KGeSb (R3m) by DFT (PBEsol) => cell volume per atom 31 A^3/atom
Nb₄AuC₂S (P6̄m2) by DFT (PBEsol) => cell volume per atom 14 A^3/atom
TiGeO₄ (I4̄m2) by SevenNet-l3i5 (machine-learned potential) => cell volume per atom 11 A^3/atom
2H delafossite CuAlO₂, under biaxial strain of -1.2% in the (112̄0) plane by MACE-MPA-0+D3(BJ) (machine-learned potential) => cell volume per atom 10 A^3/atom; vs expt.: unstrained CuAlO2 (P63/mmc): volume = 9.99 Å³/atom (diffraction)
Mn₂CoSn (F4̄3m), ε_[111] = +1.2%, uniaxial by r2SCAN meta-GGA => cell volume per atom 15 A^3/atom
Sr₂Ni₂Si₅Ge (Amm2) by MACE-MPA-0 (machine-learned potential) => cell volume per atom 18 A^3/atom
SrZrRh₂ (P4/mmm) by HSE06 hybrid DFT => cell volume per atom 20 A^3/atom
Lu₃Ru₂In (P4/mmm) by DFT (PBEsol) => cell volume per atom 20 A^3/atom
Ga₂BSb₃ (P3m1) by DFT-LDA => cell volume per atom 24 A^3/atom
B₄N₂PAs (Pmm2) by PET-MAD-S 1.6 (machine-learned potential) => cell volume per atom 9 A^3/atom
VW₃Se₇Te (P3m1) by HSE06+D3(BJ) => cell volume per atom 19 A^3/atom
Ba2SrPbPt2O6 (Cm), +0.8% biaxial strain in the (010) plane by SevenNet-l3i5 (machine-learned potential) => cell volume per atom 17 A^3/atom